DFT results

Mn2 V1 (space group C2/m, no. 12) (lattice parameters set to VMo2 values) was studied in SevenNet-0 (machine-learned potential), where its lowest optical-branch frequency at the BZ center (negative for an imaginary mode) equals 86.85 cm⁻¹.
Within PBEsol, Co1 Ni2 Ta1 (space group Fmmm, no. 69) is found to have an average volume per atom of 11.8 A^3/atom.
Pd2CuAl (space group P4/mmm) was studied in r²SCAN, where its volumetric mass density equals 9.275 g/cm3, its ⟨d_NN⟩ equals 2.627 Å, its a equals 3.981 Å, its c-axis lattice parameter equals 3.427 Å and its mean bond length between the Pd site and its 12 nearest neighbours equals 2.689 Å.
Within PBEsol, AuGeAs (space group R3m) is found to have a lowest optical-branch frequency at the BZ center (negative for an imaginary mode) of 65.65 cm⁻¹.
Within PBEsol, P1 Ta1 (space group Pnma, no. 62) is found to have a density of states N(E) averaged over approximately E_F ± 0.2 eV of 0.317 states/eV per atom.
Measurements on unstrained Hf1 O8 Si2 Zr1 (alloy, I41/amd) find a highest zone-centre phonon of 1014 cm⁻¹ (Raman spectroscopy). Within PBEsol, Hf1 O8 Si2 Zr1 (space group I-4, no. 82) (+1.2% isotropic strain within the (001) plane) (remark: without LO-TO splitting) is found to have a highest-frequency Γ mode without LO–TO splitting of 850 cm⁻¹.
Within rVV10+U, Cd1 S2 Zn1 (space group P-4m2, no. 115) is found to have an average volume per atom of 22.9 A^3/atom.
CsKAg2ZrS4 (space group P2) was studied in PBEsol, where its G_Hill equals 9.88 GPa, its Hill-averaged Young's modulus equals 26.30 GPa, its max. Γ phonon freq. (computed cell) equals 372.8 cm⁻¹, its excess enthalpy over a mechanical mixture of C222 K2Ag2ZrS4 and C222 Cs2Ag2ZrS4 equals 2.897 meV atom⁻¹, its ν_H equals 0.331 and its longitudinal acoustic velocity (polycrystalline average) equals 3.063 km/s.
When unstrained O5 Ta2 (phase not stated) is measured, the refractive index is 2.24 (single crystal, at 514.5 nm). Within HSE06+BSE, O5 Ta2 (space group Pmmn, no. 59) ((100) biaxial strain, ε_∥ = +1.6%, ε_⊥ = 0) is found to have an E_B of the lowest-lying direct exciton of 0.859 eV and a RI at 589 nm (incl. excitons) of 2.214.
Ni1 O1 Zr3 (space group Cmcm, no. 63) (-0.75% isotropic strain within the (010) plane) was studied in PBEsol+DMFT, where its largest lasting magnetic moment of any d shell in the paramagnetic regime equals 0.045 μ_B, its highest instantaneous on-site magnetic moment of the d electrons equals 1.060 μ_B and its quasiparticle mass enhancement equals 1.058.
Within PBEsol, Hf1 N1 Sc1 Sn1 (space group P63mc, no. 186) is found to have a bulk modulus B_0 of 139 GPa.
Al4 La1 Ti5 (space group P4/mmm, no. 123) was studied in PET-OMat-S (machine-learned potential), where its E_f equals -0.16 eV/atom.